Crystal, Symmetry, Case, Functional, Volume [Å³/atom], experiment
anatase (O2Ti), -, -, revPBE, 11.9, "volume 11.35 Å³/atom (298 K, diffraction)"
YAl2GaN4, Cmmm, -, PET-OMAD-S (machine-learned potential), 10.2, -
cubic BaO3Zr, "Pm-3m, no. 221", -, PET-MAD-S 1.6 (machine-learned potential), 14.8, volume 14.73 Å³/atom (diffraction)
GeSi, "Pm, no. 6", (001) plane strained biaxially by +2%, Tersoff (force field), 21.9, -